formula	space group	system	theory	remark	result	experimental value
HfTe5	Cmcm	Sc substituting for Hf, 1 in 6	HSE06 hybrid DFT	-	theoretical energy gap between occupied and unoccupied states 0.000 eV	-
Ta3Nb3AsP5	P1	-	HSE06 hybrid DFT	-	theoretical energy gap between occupied and unoccupied states 0.000 eV	-
Ag$_{6}$Pt$_{5}$	Cm, No. 8	neutral Pt vacancy defect (next to 7 Ag and 5 Pt), 33-atom cell, Ag-rich	MS0	doubtful: it includes the strain energy of another functional's geometry	defect formation enthalpy ΔH$_{f}$ 1.55 eV	-
rubidium copper trichloride(1 0 0) surface	I4/mcm, No. 140	10.5 Å film	r2SCAN meta-GGA	-	average nearest-neighbor distance 2.462 angstrom; height difference between the highest and lowest nuclei in the film 10.13 angstrom; closest atom–atom distance 2.174 angstrom	-
PdLaGe$_{2}$	Cmcm, No. 63	-	vdW-DF2	doubtful: it includes the strain energy of another functional's geometry	formation energy per atom -0.61 eV per atom	-
Sn$_{6}$Au$_{2}$NiPd	P2$_{1}$/c, No. 14	-	HSE06 hybrid DFT	doubtful: it includes the strain energy of another functional's geometry	formation energy per atom -0.20 eV per atom	-
ZnIrMnTi	F$\bar{4}$3m, No. 216	-	DFT (PBEsol)	-	Debye temperature from elastic wave velocities 360.2 K	-
In$_{6}$Pd$_{4}$Sr(0 0 1) surface	I$\bar{4}$2m, No. 121	10.0 Å film	r2SCAN meta-GGA	-	average nearest-neighbor distance 2.708 angstrom; height difference between the highest and lowest nuclei in the film 9.140 angstrom; closest atom–atom distance 2.615 angstrom	-
Pt12InSn3	P4/mmm	Pd substituting for Pt (site 1 of 5), 1 in 24	r2SCAN meta-GGA	-	cell length a 4.020 angstrom; c-axis lattice parameter 16.09 angstrom; average nearest-neighbor distance at the 12-coordinate dopant site 2.846 angstrom; ΔV/V (per-atom volumes) -0.053 %	-
Co$_{2}$Zr$_{2}$Sc$_{3}$	-	(001) film, about 15 Å thick (on the ordered crystal's own axes)	MS-PBEl	-	DOS near E$_{F}$ (about ±0.2 eV) 1.281 states/eV per atom	-
Ca$_{8}$PN$_{4}$	F$\bar{4}$3m, No. 216	C substitutional on N, 6.25% C	DFT-LDA	doubtful: the average over energy may be far from the value at the Fermi level itself, and can even change the other way	DOS near E$_{F}$ (about ±0.4 eV) 0.243 states/eV per atom	-
ScGaAl4N6	P3m1	-	DFT (PBEsol)	-	theoretical width of the largest electronic gap close to E$_{F}$ 2.770 eV; theoretical energy gap between occupied and unoccupied states 2.770 eV	-
SrKBr$_{3}$	R$\bar{3}$, No. 148	Se substitutional on Br, 4.17% Se	rVV10	-	total spin magnetic moment of the cell 1.002 Bohr magnetons; highest spin magnetic moment among all atomic sites 0.486 Bohr magnetons	-
LaBS$_{3}$	C2/m, No. 12	Zn substitutional on B, 1 in 8	HSE06 hybrid DFT	-	theoretical width of the largest electronic gap close to E$_{F}$ 2.599 eV; theoretical energy gap between occupied and unoccupied states 0.000 eV	undoped LaBS3 (Pna21): band gap 3.18 eV
monocalcium aluminate	P2$_{1}$/m, No. 11	Fe substitutional on Al (site 1 of 2), 1 in 8	AM05	doubtful	theoretical width of the largest electronic gap close to E$_{F}$ 1.434 eV	-
Co2ZnSi	Fm-3m	(110) surface, 5.9 Å film	MACE-MPA-0 (machine-learned potential)	-	γ$_{surf}$ 1.48 J m⁻²	-
disodium cyanamide(1 0 0) surface	C2/m, No. 12	7.1 Å film	HSE06 hybrid DFT	-	average nearest-neighbor distance 1.702 angstrom; height difference between the highest and lowest nuclei in the film 6.357 angstrom; closest atom–atom distance 1.227 angstrom	-
Pt$_{2}$Co(0 0 1) surface	I4$_{1}$/amd, No. 141	5.7 Å film	HSE06 hybrid DFT	-	theoretical band-gap energy 0.00 eV	-
CuPt$_{2}$	-	(0001) film, about 13 Å thick, with Ni for the outermost Pt	HSE12s	-	magnetic moment per atom 0.36 Bohr magnetons per atom	-
Al$_{8}$Mo$_{2}$W	C2/m, No. 12	Ga substitutional on Al (next to 8 Al, 3 Mo and 1 W), 1 in 24	PET-MAD-S 1.6 (machine-learned potential)	-	substitution energy E$_{sub}$ 0.28 eV	-
tetragonal scheelite bismuth vanadate	-	Nb substitutional on Bi, 1 in 4	r2SCAN+rVV10	-	total spin magnetic moment of the cell 2 Bohr magnetons; highest spin magnetic moment among all atomic sites 0.725 Bohr magnetons	-
ordered Ga$_{0.5}$Al$_{0.5}$P$_{0.25}$Sb$_{0.25}$As$_{0.5}$	Pm, No. 6	-	GFN1-xTB (tight binding)	-	incompressibility 64 GPa	-
ZnAgAu$_{6}$Ba$_{2}$	C2/m, No. 12	-	MACE-MPA-0 (machine-learned potential)	doubtful	formation energy per atom -0.43 eV per atom	-
NiPt$_{4}$Co$_{3}$(1 0 0) surface	I4/mmm, No. 139	7.5 Å film	EAM (force field)	-	γ$_{surf}$ 2.53 J m⁻²	-